First-principles data

AlN in P63/mmc by HSE06@PBE → calculated lowest direct band-gap energy E_dir 3.839 eV; vs measured: AlN (F-43m): smallest direct gap 5.93 eV (film, spectroscopic ellipsometry)
niobium tin carbide NbSnC2 in P-3m1, no. 164 by PET-OMAD-S (machine-learned potential) → G_VRH 61.21 GPa, Hill Young's modulus EH 159.7 GPa, elastic stiffness constant C11 284.3 GPa, elastic stiffness constant C12 187.6 GPa, elastic stiffness constant C13 66.43 GPa, elastic stiffness constant C33 146.7 GPa